Computed values

## Ge2SeS2 (Cc, #9)
PBEsol results
total (electronic + ionic) dielectric constant: 9.7

## NaScBi2O6 (R3), -3% biaxial strain in the (0001) plane
r2SCAN+D3(BJ) results
total (electronic + ionic) dielectric constant: 19.7

## orthorhombic zirconium molybdate, (001) in-plane biaxial strain of +0.8%
r2SCAN results
total (electronic + ionic) dielectric constant: 11.8

## AlGaS2Te (Cc, #9)
r2SCAN results
total (electronic + ionic) dielectric constant: 7.9

## SrCaNBr (P63mc, #186), lattice parameters set to SrCaNI values
r2SCAN results
total (electronic + ionic) dielectric constant: 18.1

## LiTiRhPb (F-43m, #216), P = 5 GPa
PBEsol results
total (electronic + ionic) dielectric constant: 33.5

## KAlS2 (C2/c, #15)
PBEsol results
total (electronic + ionic) dielectric constant: 8.0

## MgCdZn3SSe4 (Cm)
PBEsol results
total (electronic + ionic) dielectric constant: 9.6

## B2Al2P3As (P3m1, #156)
PBEsol results
remark: doubtful
total (electronic + ionic) dielectric constant: 11.2

## RbAcTe2 (P63/mmc, #194), lattice parameters set to CsAcTe2 values
PBEsol results
total (electronic + ionic) dielectric constant: 12.9

## α-zinc pyrovanadate (C2/c, #15), [001] axis strained uniaxially by -0.5%
PBEsol results
total (electronic + ionic) dielectric constant: 9.9
measured: unstrained Zn2V2O7 (C2/c): static permittivity = 9.67 (polycrystal, microwave dielectric measurement)

## palmierite-type barium orthovanadate, [1-100] axis strained uniaxially by -1.5%
r2SCAN results
total (electronic + ionic) dielectric constant: 18.3
measured: unstrained Ba3V2O8 (R-3m): static permittivity = 13 (ceramic, at microwave frequency)

## CaMg2H6 (P4/mmm, #123), (110) in-plane biaxial strain of +1.6%
LDA results
total (electronic + ionic) dielectric constant: 13.2

## ZnGa2O4 (zinc gallate) (Imma, #74)
PBEsol results
total (electronic + ionic) dielectric constant: 12.2
measured: ZnGa2O4 (Fd-3m): static permittivity = 10.5 (microwave Hakki-Coleman resonator)

## Mg2GeO4 (magnesium orthogermanate) (Cmc21, #36)
PBEsol results
total (electronic + ionic) dielectric constant: 19.8

## Li2Ga2SSe3 (C2, #5)
PBEsol results
total (electronic + ionic) dielectric constant: 8.5